[hybrid DFT (HSE06)] CoAsS in Pmn2₁, no. 31: calculated smallest direct gap = 1.78 eV
[hybrid DFT (HSE06)] 2H-LiNbSe2 in P63/mmc: calculated smallest direct gap = 1.70 eV, calculated fundamental gap including spin–orbit effects = 1.00 eV
[hybrid DFT (HSE06)] CaGd4ON4 in I4/m: calculated smallest direct gap = 1.13 eV
[hybrid DFT (HSE06)] CsSbO₃ in R3̄, no. 148: calculated smallest direct gap = 4.59 eV
[hybrid DFT (HSE06)] Ca₃B₂O₆ in R3̄c, no. 167: calculated smallest direct gap = 6.76 eV
[hybrid DFT (HSE06)] Ho₃ScO₆ (holmium scandium oxide) in R3̄, no. 148 (remark: 4f levels left out): calculated smallest direct gap = 6.09 eV, calculated fundamental gap including spin–orbit effects = 6.06 eV
[hybrid DFT (HSE06)] KNa₂ErI₆ (potassium sodium erbium iodide) in C2, no. 5 (remark: 4f levels left out): calculated smallest direct gap = 4.50 eV, calculated fundamental gap including spin–orbit effects = 4.06 eV
[DFT (r2SCAN)] AgZn2AlS4 in I-42m: calculated smallest direct gap = 2.42 eV
[HSE06+D3] BiSb₃Te₆ in R3̄m, no. 166: calculated smallest direct gap = 0.24 eV, ρ = 7.25 g/cm3, decomposition energy (negative if stable) = 0 meV per atom [measured: BiSb3Te6 (alloy, R-3m): band gap 0.17 eV (FTIR absorption edge)]
[hybrid DFT (HSE06)] monoclinic ScSr₂SbO₆: calculated smallest direct gap = 5.71 eV
[hybrid DFT (HSE06)] Ag₂ZrTe₃ (silver zirconium telluride) in C2/m, no. 12: calculated smallest direct gap = 1.15 eV, calculated fundamental gap including spin–orbit effects = 0.85 eV
[hybrid DFT (HSE06)] Ag₂BeSnS₄ (silver beryllium tin sulfide) in I4̄, no. 82: calculated smallest direct gap = 2.08 eV
[hybrid DFT (HSE06)] CsPO₂F₂ in Pnma, no. 62: calculated smallest direct gap = 7.29 eV, calculated fundamental gap including spin–orbit effects = 7.26 eV
[hybrid DFT (HSE06)] CrAsS₃ in P1̄, no. 2: calculated smallest direct gap = 1.48 eV
[HSE06+D3] ScGaTe3 in Cmc21: calculated smallest direct gap = 0.81 eV, ρ = 5.66 g/cm3, decomposition energy (negative if stable) = 20 meV per atom
[hybrid DFT (HSE06)] ScSbS₃ in Pnma, no. 62: calculated smallest direct gap = 2.25 eV, ρ = 3.68 g/cm3, decomposition energy (negative if stable) = -2 meV per atom
[hybrid DFT (HSE06)] BiAs₂S₄ in P1, no. 1: calculated smallest direct gap = 1.95 eV
[DFT (r2SCAN)] GaO (gallium oxide) in Imm2, no. 44: calculated smallest direct gap = 2.10 eV
[r2SCAN0] Mg₂GeO₄ in Fd3̄m, no. 227: calculated smallest direct gap = 6.70 eV, calculated fundamental gap including spin–orbit effects = 6.69 eV, ρ = 4.48 g/cm3, decomposition energy (negative if stable) = -23 meV per atom [measured: density 4.389 g/cm³ (spinel, single crystal, 298 K); Mg2GeO4 (spinel, Fd-3m): optical gap 5.1 eV (film, spectroscopic ellipsometry)]
[HSEsol] alpha-NaFeO2-type HfSrN₂: calculated smallest direct gap = 1.71 eV, ρ = 8.77 g/cm3, decomposition energy (negative if stable) = 7 meV per atom
[r2SCAN+rVV10] TlMgSbO₄·6H₂O in Pmn2₁, no. 31: calculated smallest direct gap = 4.12 eV
[r2SCAN0] B1 LiF: calculated smallest direct gap = 13.31 eV, ρ = 2.78 g/cm3, decomposition energy (negative if stable) = -782 meV per atom [measured: band gap 13.6 eV (NaCl structure), density 2.6 g/cm³ (single crystal, 293 K)]
[hybrid DFT (HSE06)] Ba2CuO3 in Immm: calculated smallest direct gap = 3.10 eV
[hybrid DFT (HSE06)] Pb₄SnS₅ (lead tin sulfide) in I4/mmm, no. 139: calculated smallest direct gap = 0.44 eV, ρ = 7.04 g/cm3, decomposition energy (negative if stable) = 22 meV per atom
[r2SCANh] hexagonal InErO₃ (remark: 4f levels left out): calculated smallest direct gap = 3.59 eV, calculated fundamental gap including spin–orbit effects = 3.35 eV
[hybrid DFT (HSE06)] Tl₆WO₁₂ (thallium tungsten oxide) in R3̄, no. 148: calculated smallest direct gap = 1.36 eV, calculated fundamental gap including spin–orbit effects = 1.34 eV
[B3LYP] ordered CdTe₀.₂₅Se₀.₇₅ in P4̄3m, no. 215: calculated smallest direct gap = 1.44 eV, calculated fundamental gap including spin–orbit effects = 1.24 eV, ρ = 5.29 g/cm3, decomposition energy (negative if stable) = 12 meV per atom
[r2SCANh] 2H-ScCuO₂: calculated smallest direct gap = 3.39 eV, ρ = 4.60 g/cm3, decomposition energy (negative if stable) = 0 meV per atom [measured: ScCuO2 (3-layer polytype, R-3m): optical gap 3.88 eV (powder, UV-vis absorption spectra)]
[hybrid DFT (HSE06)] CaFe2O4-type Co₂CaO₄: calculated smallest direct gap = 3.57 eV
[hybrid DFT (HSE06)] AgLiGeF₆ in P3̄1c, no. 163: calculated smallest direct gap = 4.62 eV
[hybrid DFT (HSE06)] Ga2TiO5 in Cmcm: calculated smallest direct gap = 4.73 eV, calculated fundamental gap including spin–orbit effects = 4.65 eV
[hybrid DFT (HSE06)] Sr3Tm2Ge3O12 in Ia-3d (remark: 4f levels left out): calculated smallest direct gap = 5.08 eV, calculated fundamental gap including spin–orbit effects = 5.08 eV